First-principles data

We ran hybrid DFT (HSE06) on the SnGeS3(110) surface (space group P2_1/c, no. 14) (outermost layer Sn, subsurface S, from the bulk band edges) and found that its ionization potential (IP) is 5.23 eV.

We ran r2SCAN+rVV10 on the (011) surface of cesium samarium zinc telluride CsSmZnTe3 (space group Cmcm, no. 63) (outermost layer Zn, subsurface 2 Te, from the bulk band edges) (remark: 4f levels left out) and found that its ionization potential (IP) is 5.01 eV.

We ran DFT (r2SCAN) on the MgGe2O5(110) surface (space group C2/c, no. 15) (outermost layer O, subsurface MgGeO, from the bulk band edges) and found that its ionization potential (IP) is 7.56 eV.

When the (001) surface of C12H10Cl3N2Sb (space group P-1) (ending in Cl over 5 H, from the bulk band edges) is calculated with r2SCAN+rVV10, the ionization potential (IP) is 5.96 eV.

When the (101) surface of barium silicide Ba2Si (space group Pnma, no. 62) (outermost layer Ba, subsurface BaSi, from the bulk band edges) is calculated with hybrid DFT (HSE06), the ionization potential (IP) is 1.97 eV.

We ran DFT (r2SCAN) on the BaSi(PO4)2(100) surface (space group C2/m, no. 12) (outermost layer O, subsurface O, from the bulk band edges) and found that its ionization potential (IP) is 9.23 eV.

We ran DFT (r2SCAN) on the (012) surface of titanium tin oxide TiSn4O10 (space group P-1, no. 2) (outermost layer 5 O, subsurface 5 Sn, from the bulk band edges) and found that its ionization potential (IP) is 8.37 eV.

When the (110) surface of CaFeOSe (space group Cmc21) (ending in CaSe over CaSe, from the bulk band edges) is calculated with DFT (r2SCAN), the ionization potential (IP) is 3.82 eV.

When the Ru2SeS3(001) surface (space group P2_1, no. 4) (outermost layer SeS, subsurface 2 Ru, from the bulk band edges) is calculated with DFT (r2SCAN), the ionization potential (IP) is 5.32 eV.

We ran DFT (r2SCAN) on the Zn4SeS3(110) surface (space group P-43m, no. 215) (outermost layer Zn2S2, subsurface Zn2SeS, from the bulk band edges) and found that its ionization potential (IP) is 6.17 eV.

As measured, CsSnCl3 (Pm-3m) has an ionisation energy of 6.44 eV (film, UPS aligned with DFT DOS). We ran r2SCAN+rVV10 on the monoclinic CsSnCl3(011) surface (outermost layer Cl, subsurface Cl and 2 Cs, from the bulk band edges) and found that its ionization potential (IP) is 5.88 eV.

When the (001) surface of rubidium titanium bromide RbTiBr3 (space group P-1, no. 2) (outermost layer RbBr, subsurface 2 Br, from the bulk band edges) is calculated with hybrid DFT (HSE06), the ionization potential (IP) is 4.24 eV.

We ran hybrid DFT (HSE06) on the (001) surface of Y3VO7 (space group C2221) (ending in Y over 3 O, from the bulk band edges) and found that its ionization potential (IP) is 4.83 eV.

We ran DFT (r2SCAN) on the (010) surface of lithium aluminum chloride LiAlCl4 (space group P2_1/c, no. 14) (outermost layer 2 Cl (out of AlCl3), subsurface AlCl (out of AlCl3) and Cl, from the bulk band edges) and found that its ionization potential (IP) is 8.48 eV.

We ran hybrid DFT (HSE06) on the MgGa2SiAs4(001) surface (space group I-42m, no. 121) (outermost layer a half layer of Ga, subsurface 2 As, from the bulk band edges) and found that its ionization potential (IP) is 5.25 eV.

We ran DFT (r2SCAN) on the (110) surface of silver magnesium gallium sulfide AgMg2GaS4 (space group I-42m, no. 121) (outermost layer AgGaS2, subsurface S, from the bulk band edges) and found that its ionization potential (IP) is 6.50 eV.

We ran DFT (r2SCAN) on the (101) surface of LaYV2O8 (space group I-4m2) (ending in La over 2 O, from the bulk band edges) and found that its ionization potential (IP) is 5.27 eV.

When the (0001) surface of Rb5InPb8 (space group R-3m) (ending in half a plane of Rb over Pb, from the bulk band edges) is calculated with hybrid DFT (HSE06), the ionization potential (IP) is 2.17 eV.

We ran hybrid DFT (HSE06) on the (101) surface of hafnium titanium palladium antimonide HfTi2Pd4Sb4 (space group I-42m, no. 121) (outermost layer a half layer of Sb, subsurface Pd, from the bulk band edges) and found that its ionization potential (IP) is 4.77 eV.

We ran hybrid DFT (HSE06) on the (210) surface of KCrV2O7 (space group P2/c) (ending in O over O and O, from the bulk band edges) and found that its ionization potential (IP) is 7.86 eV.

When the AgGaSeS(110) surface (space group Cc, no. 9) (outermost layer S, subsurface Ga, from the bulk band edges) is calculated with hybrid DFT (HSE06), the ionization potential (IP) is 6.45 eV.

We ran DFT (r2SCAN) on the triclinic CaGe2O5(110) surface (outermost layer 2 O, subsurface O, from the bulk band edges) and found that its ionization potential (IP) is 7.21 eV.

When the (110) surface of Sr2CuGe2O7 (space group P-421m) (ending in Sr over 2 O, from the bulk band edges) is calculated with hybrid DFT (HSE06), the ionization potential (IP) is 6.11 eV.

We ran hybrid DFT (HSE06) on the Na2CuV2O4F6·2H2O(001) surface (space group P2_1/c, no. 14) (outermost layer H, subsurface H and O, from the bulk band edges) and found that its ionization potential (IP) is 7.43 eV.